When BaAgBi (P63/mmc) is measured, the volume is 32.39 Å³/atom (diffraction). DFT (PBEsol) gives BaAgBi [#194] a mean atomic volume of 31.9 Å³ per atom.